DFT results

crystal  symmetry  system  experiment  theory  remark  result
hexagonal CaHg2  P6/mmm  neutral Hg_Ca center, supercell of 36 atoms, under mercury-rich conditions  -  DFT-PBEsol  -  formation energy 0.10 eV
delafossite AgInO2  R-3m  Re substituting for Ag, 1 in 7  -  DFT (r2SCAN)  -  lattice constant a 3.285 Å; lattice constant c 19.03 Å; mean distance from the doped site to its 2 nearest neighbours 2.014 Å; change in volume per atom 0.434 %
monoclinic HfZrTiPd4As4  Pm  Y_Zr center, substituted fraction x = 1/4  -  hybrid DFT (HSE06)  doubtful: it includes the strain energy of another functional's geometry  substitution energy -0.14 eV
wolframite-type GaTaO4  P2/c  Bi_Ta center, substituted fraction x = 1/8  undoped GaTaO4 (P2/c): band gap = 4.61 eV (powder, diffuse reflectance)  HISS  -  computed widest gap near the Fermi level 4.543 eV; computed gap between filled and empty levels 4.543 eV
monoclinic Al2S2Se  C2/m  isolated sheet, 1L nanosheet  -  DFT (LDA)  doubtful  ionization energy 6.01 eV
Cu3AsS4  P-43m  Be substituting for Cu, 1 in 12  -  DFT-PBEsol  -  density of states within about 0.4 eV of the Fermi level 0.370 states/eV per atom
Ti3CoZn2  P4/mmm  Ni substituting for Co, 1 in 4  -  DFT-PBEsol  -  substitution energy 0.05 eV
tetragonal Cu3VS4  I-42m  Ti_V center, substituted fraction x = 1/4  -  DFT-PBEsol  -  substitution energy -0.94 eV
tetragonal CeOsSi3(100) surface  I4mm  d_slab = 12.5 Å  -  r2SCAN+rVV10  -  density of states within about 0.2 eV of the Fermi level 0.842 states/eV per atom
L12 Ni3In  -  Sb_In center, substituted fraction x = 1/8  -  DFT-PBEsol  doubtful: the average over energy may be far from the value at the Fermi level itself, and can even change the other way  spin polarisation near the Fermi level -20.49 %
MoIr2Co  Ama2  -  -  DFT (r2SCAN)  -  computed band gap 0.00 eV
trigonal NbWS2Se2  P3m1  neutral v_Nb center (next to 6 Se), 48 atoms per supercell, pure elements as reference  -  MS1  doubtful: it includes the strain energy of another functional's geometry  formation energy 3.93 eV